First-principles data

Y2TaNbO8 in C222; DFT (PBE); calculated band gap: 2.15 eV
Zr₂Hf₂C₃N in R3̄m, ε_biax = +1% in the (0001) plane, all other strains zero; DFT (r2SCAN); average DOS within approximately ±0.2 eV of the Fermi level: 0.135 states/eV per atom; strain energy: 4.559 meV per atom; average in-plane normal stress (+ tensile, − compressive): 5.892 GPa
wurtzite AlSb; revPBE; Hill-averaged shear modulus G_H: 28.31 GPa; Hill Young's modulus E_H: 70.76 GPa; second-order elastic constant C11: 88.77 GPa; second-order elastic constant C12: 30.48 GPa; second-order elastic constant C13: 21.12 GPa; vs measured: AlSb (zincblende, F-43m): shear modulus = 31.1 GPa (isotropic polycrystal average), Young's modulus = 79.4 GPa (isotropic polycrystal average)
bismuth vanadium sulfide BiVS₄ in P6̄m2, ε_[112̄0] = +0.8%, uniaxial; PBE+D3(BJ); V/N: 20.1 Å³/atom
InBr3, sheet; rSCAN; m_e*: 0.68 m_e
CrPS4, sheet; hybrid DFT (HSE06); calculated band gap: 2.17 eV
NaInO2 in R-3m, on the lattice of AgInO2; DFT (PBEsol); min. optical phonon freq. at Γ (imag. as negative): -138.9 cm⁻¹
rock-salt AlN; DFT (r2SCAN); theoretical density: 4.148 g/cm^3; mean nearest-neighbour distance: 2.017 angstrom; unit cell dimension a: 4.034 angstrom; mean bond length between the Al site and its 6 nearest neighbours: 2.017 angstrom; vs measured: a = 4.045 Å (powder); AlN (cph, P63mc): density = 3.27 g/cm³ (from lattice parameter)
AgNbO3 in Pm-3m; revPBE; min. optical phonon freq. at Γ (imag. as negative): -233.4 cm⁻¹
HfSnO4 in P-4m2, at 15 GPa; DFT (PBEsol); ΔV/V: -6.819 %
wurtzite GaN in P63mc; DFT (r2SCAN); m_e*: 0.18 m_e; vs measured: electron mass = 0.2 m_e
CaH₂O₂, 2D form; DFT (PBE); average in-plane Young's modulus Y_2D: 42.26 N/m
tungsten vanadium carbide WVC₂ in Pmm2, strained +2.4% in shear between [001] and [100]; DFT (r2SCAN); mean nearest-neighbour distance: 2.127 angstrom; minimum first-shell distance around W: 2.148 angstrom; longest W–neighbour distance in the first coordination sphere: 2.186 angstrom
PbLi₂NP in P4/mmm, keeping the Li₂PbNAs lattice; DFT (PBE); average DOS within approximately ±0.2 eV of the Fermi level: 0.584 states/eV per atom; Hill-averaged shear modulus G_H: 29.63 GPa; Hill Young's modulus E_H: 74.32 GPa; second-order elastic constant C11: 97.26 GPa; second-order elastic constant C12: 26.35 GPa; second-order elastic constant C13: 22.87 GPa
ordered GeSe₀.₇₅Te₀.₂₅ in Pm; rev-vdW-DF2; m_e*: 0.23 m_e
Zn₃Hg₃SSe₅ in P3m1; RPBE; V/N: 27.2 Å³/atom
intermetallic TiAgPt₂ in P4/mmm; DFT (PBEsol); V/N: 15.3 Å³/atom
ScSbSeTe₂ in Cm; rev-vdW-DF2; V/N: 29.8 Å³/atom
intermetallic RuCoNiAl₃ in P4mm; MACE-MPA-0 (machine-learned potential); incompressibility: 178 GPa
ordered GaSb₀.₇₅As₀.₂₅ in R3m; DFT (r2SCAN) (remark: doubtful); average DOS within approximately ±0.2 eV of the Fermi level: 0.020 states/eV per atom
TiSiO₄ in Pmma; DFT (r2SCAN); theoretical density: 1.900 g/cm^3; mean nearest-neighbour distance: 1.675 angstrom; unit cell dimension a: 5.441 angstrom; lattice parameter b: 5.638 angstrom; c: 7.972 angstrom; mean bond length between the Ti site and its 4 nearest neighbours: 1.798 angstrom
Ga₂NP in P3m1, -1.5% isotropic strain within the (0001) plane; PET-OMat-S (machine-learned potential); V/N: 15.8 Å³/atom
LaLuAl2O6 in Fm-3m; SevenNet-l3i5 (machine-learned potential); V/N: 10.5 Å³/atom
Si₂GeO₆ in C222, at 5 GPa; PET-OMat-S (machine-learned potential); V/N: 14.3 Å³/atom